Simulation summary

PBEsol run on AuIn₄ intermetallic in C2/m, no. 12, under uniaxial strain of -0.8% in the [010] direction finished: volume = 24.0 Å³ per atom
r²SCAN run on Mn₃ZnCr₈O₁₆ (manganese zinc chromium oxide) in C222, no. 21 finished: net moment = 0.18 μB per atom
HSE06@PBE run on Bi2InSbTe6, sheet finished: computed band gap = 0.94 eV
LDA run on V₂HfSi (vanadium hafnium silicide) in Fm3̄m, no. 225 (remark: doubtful) finished: density of states within about 0.2 eV of the Fermi level = 0.940 states/eV per atom, mean Fermi velocity = 1.920 10⁵ m/s
r²SCAN run on LiO4I in I41/a finished: mean electron mass = 0.67 electron masses
PBE run on cubic strontium titanate in Pm3̄m, no. 221 finished: bulk modulus = 169 GPa [experiment: bulk modulus = 176 GPa (298 K, isothermal)]
PBE run on MnNiAg2 in P4/mmm finished: net moment = 1.10 μB per atom
PET-OMAD-S (machine-learned potential) run on ScGaN₂ (scandium gallium nitride) in P3m1, no. 156 finished: volume = 12.8 Å³ per atom
PBE run on CdInS₂Br in C2/m, no. 12 finished: volume = 25.3 Å³ per atom
vdW-DF run on HfZrO4 in Pc, -2.4% biaxial strain in the (001) plane finished: energy relative to the unstrained cell = 17.27 meV/atom, mean in-plane stress, positive in tension = -9.712 GPa
PBEsol run on Li₂MnF₅ (lithium manganese fluoride) in C2/c, no. 15, under uniaxial strain of -1% in the [010] direction (remark: not the ground state) finished: lattice constant a = 10.02 Å, lattice constant b = 4.909 Å, lattice constant c = 7.429 Å, density = 3.223 g/cm³, mean distance to the nearest neighbour = 1.872 Å, shortest distance from F to its first shell of neighbours = 1.839 Å [experiment: Li2MnF5 (C2/c): a = 10.016, b = 4.948, c = 7.408 Å (on the paper's own axes)]
SevenNet-l3i5+D3(BJ) (machine-learned potential) run on Mg₄CdO₅ (magnesium cadmium oxide) in Immm, no. 71, at 2 gigapascals (remark: without LO-TO splitting) finished: top optical phonon = 625 cm⁻¹
PBEsol run on InGa₃P₄ (indium gallium phosphide) in R3m, no. 160, biaxial ε_∥ = -1.5%, (0001) plane (remark: doubtful) finished: static permittivity = 13.0
PBEsol run on PtPdTe₄ (platinum palladium telluride) in C2/m, no. 12 finished: density of states within about 0.2 eV of the Fermi level = 0.454 states/eV per atom
PBEsol run on alpha-titanium finished: lattice constant a = 2.904 Å, lattice constant c = 4.593 Å, density = 4.740 g/cm³, mean distance to the nearest neighbour = 2.843 Å [experiment: a = 2.95, c = 4.684 Å (hcp, 298 K, average of several determinations), density = 4.5 g/cm³ (wire)]
PBEsol run on MnP-type platinum silicide, biaxial ε_∥ = +1%, (100) plane finished: volume = 15.0 Å³ per atom [experiment: unstrained PtSi (Pnma): volume = 14.79 Å³/atom (diffraction)]
SevenNet-0 (machine-learned potential) run on HfVO4 in Cmmm, +0.8% uniaxial strain along [100] finished: volume = 11.6 Å³ per atom
PET-MAD-S 1.6 (machine-learned potential) run on Sc₃Ga₂N₅ (scandium gallium nitride) in I4/mmm, no. 139, biaxial ε_∥ = +2%, (100) plane finished: volume = 10.9 Å³ per atom
AM05 run on Mg3Cd3S4Se2 in Cm, +3.38% shear strain between [010] and [001] finished: computed band gap = 0.58 eV
PBE run on Ag₂InGaS₄ (silver indium gallium sulfide) in I4̄, no. 82, at 2 gigapascals finished: lattice constant a = 5.790 Å, lattice constant c = 10.94 Å, density = 4.786 g/cm³, mean distance to the nearest neighbour = 2.383 Å, shortest distance from In to its first shell of neighbours = 2.487 Å, longest distance from In to its first shell of neighbours = 2.487 Å
r²SCAN run on Ga₅P₃As₂ in R3m, no. 160, biaxial ε_∥ = -1.5%, (0001) plane finished: computed band gap = 1.36 eV [experiment: unstrained GaAs0.4P0.6 (alloy, F-43m): band gap = 2.1 eV (300 K)]
r2SCAN+D3(BJ) run on ZrSnSe₄ (zirconium tin selenide) in C2/m, no. 12, under uniaxial strain of -1% in the [001] direction finished: longest distance from Se to its first shell of neighbours = 2.751 Å, mean transverse strain = 0.364 %
HSE06@PBE run on AlBN₂ in P6̄2m, no. 189 finished: computed band gap = 3.82 eV
GFN1-xTB (tight binding) run on boron nitride in Fmm2, no. 42, biaxial ε_∥ = -1.5%, (010) plane (remark: without LO-TO splitting) finished: top optical phonon = 1347 cm⁻¹ [experiment: unstrained BN (hexagonal, AA' stacking, P63/mmc): highest zone-centre phonon = 1367 cm⁻¹ (infrared spectroscopy)]